Formula, Symmetry, Case, Theory, Remark, Result, experiment
Mg2In2Se3Te2, P-3m1, -, PBEsol+D3, -, reciprocal of the direction-averaged inverse hole effective mass 0.273 m_0, -
tetragonal CsRbK4Te2H2, "I4/mmm, no. 139", -, DFT-LDA, -, bulk modulus 19 GPa, -
rhombohedral MgCd2WO6, "R3, no. 146", -, r²SCAN, -, "lowest ω_opt(Γ) (< 0 if imaginary) 44.24 cm^-1; relative permittivity ε_r (electronic contribution, averaged over directions) 4.904; polarization-averaged long-wavelength refractive index 2.215; Δn (n_e − n_o) -0.038", -
rhombohedral La2Co3Ge, "R-3m, no. 166", with the lattice vectors of La2Rh3Ge, rSCAN, -, D(E) averaged from about 0.2 eV below to about 0.2 eV above E_F 0.797 states/eV per atom, -
monoclinic Li2AcGaSe3S, "Cm, no. 8", -, r²SCAN, -, average electron effective mass 0.46 m_0, -
Y2O3, Pbcn, at 5 GPa, r²SCAN, -, lattice parameter a 8.233 Å; unit cell dimension b 5.710 Å; c lattice constant 5.821 Å; volumetric mass density 5.481 g/cm3; mean NN distance 2.216 Å; minimum first-shell coordination distance d_min of Y 2.213 Å, "Y2O3 (bcc, Ia-3) at ambient pressure: density = 5.03 g/cm³"
LaPdSi, P-6m2, +2.4% uniaxial strain along [1-100], GGA-PBEsol, -, lowest ω_opt(Γ) (< 0 if imaginary) 100.3 cm^-1, -
wurtzite MgSe, P63mc, -0.75% uniaxial strain along [11-20], DFT-LDA, -, cell volume per atom 25.3 Å³/atom, -
AgCd2Ga, R3m, -, DFT-LDA, -, cell volume per atom 18.4 Å³/atom, -
orthorhombic CsPbBr3, "Pnma, no. 62", -, HSE, -, theoretical VBM–CBM gap 3.72 eV, -
B20 NiSi, -, -, HSEsol, without LO-TO splitting, maximum zone-center phonon frequency (no LO-TO splitting) 395 cm^-1, "NiSi (Pnma): highest zone-centre phonon = 398 cm⁻¹ (film, Raman scattering at room temperature)"
rhombohedral Zr2MnZn3, "R-3m, no. 166", -, OFR2, -, D(E) averaged from about 0.4 eV below to about 0.4 eV above E_F 0.721 states/eV per atom; max. atomic spin moment m_s 3.019 μ_B, -
tetragonal HfPt2Au, "I4/mmm, no. 139", +1% equibiaxial strain in (001), GGA-PBEsol, without LO-TO splitting, maximum zone-center phonon frequency (no LO-TO splitting) 150 cm^-1, -
Li2TaBiO6, R3, +1.5% biaxial strain in the (0001) plane, r²SCAN, -, strain energy per atom 3.390 meV atom⁻¹; average in-plane stress (tensile positive) 3.232 GPa, -
tetragonal HfTe, "I4_1md, no. 109", -, optB88-vdW, -, cell volume per atom 24.1 Å³/atom, -
hexagonal Y3CuAl5, "P-62m, no. 189", -, DFT-LDA, -, enthalpy of formation -0.53 eV atom⁻¹, -
tetragonal BiSeO, "I4/mmm, no. 139", -, GGA-PBEsol, -, bulk modulus 77 GPa, -
tetragonal AgCuTl2S4, "I-42m, no. 121", -, GGA-PBEsol, -, enthalpy of formation -0.21 eV atom⁻¹, -
tetragonal ordered Cd0.4Zn0.6Te, "I-4m2, no. 119", -, GGA-PBEsol, -, enthalpy of formation -0.38 eV atom⁻¹, -
tetragonal Ag2HgSiTe4, "I-42m, no. 121", -, r²SCAN, -, lowest ω_opt(Γ) (< 0 if imaginary) 20.46 cm^-1, -
tetragonal SrZnPd2Ga, "I-4m2, no. 119", -, r²SCAN, -, "D(E) averaged from about 0.2 eV below to about 0.2 eV above E_F 0.394 states/eV per atom; isotropically averaged Drude plasma energy 5.522 eV; ħω_p,ab 6.086 eV; direction-averaged ρλ 13.21 10⁻¹⁶ Ω m²; basal-plane resistivity scaling figure of merit (ρ_0λ) 11.22 10⁻¹⁶ Ω m²", -
cubic Ti2NbAu, "Fm-3m, no. 225", -, SevenNet-0 (machine-learned potential), -, enthalpy of formation -0.19 eV atom⁻¹, -
monoclinic BaAu2P2, "P2_1/m, no. 11", -, HSE, -, D(E) averaged from about 0.2 eV below to about 0.2 eV above E_F 0.364 states/eV per atom, -
trigonal BeZn3Se3Te, "P3m1, no. 156", -, PET-MAD-S 1.6 (machine-learned potential), -, enthalpy of formation -0.75 eV atom⁻¹, -
hexagonal FrZnI3, "P6_3/mmc, no. 194", -, GGA-PBEsol, -, cell volume per atom 38.7 Å³/atom, -
Cs2SrF4, I4/mmm, -, r²SCAN, -, "theoretical direct gap E_g,dir 6.519 eV", -
ZnHOF, Cm, -, HSE06+BSE, -, 589 nm refractive index with excitonic contributions included 1.674, -
rhombohedral Rb3YCl6, "R-3, no. 148", -, GGA-PBEsol, -, average electron effective mass 0.50 m_0, -
chalcopyrite CuInSe2, -, +0.8% equibiaxial strain in (110), r2SCAN0, -, cell volume per atom 24.6 Å³/atom, "unstrained CuInSe2 (I-42d): volume = 24.30 Å³/atom (293 K, diffraction)"
hexagonal HfPdGa, "P-6m2, no. 187", -, WC, -, theoretical VBM–CBM gap 0.00 eV, -
hexagonal Mo2Co3Cu, "P-6m2, no. 187", -, r²SCAN, -, cell volume per atom 12.7 Å³/atom, -
trigonal Fe3MoAl2, "P3m1, no. 156", -, MACE-MPA-0 (machine-learned potential), -, polycrystalline transverse sound velocity 2.968 km/s; θ_D from elastic constants 423.1 K, -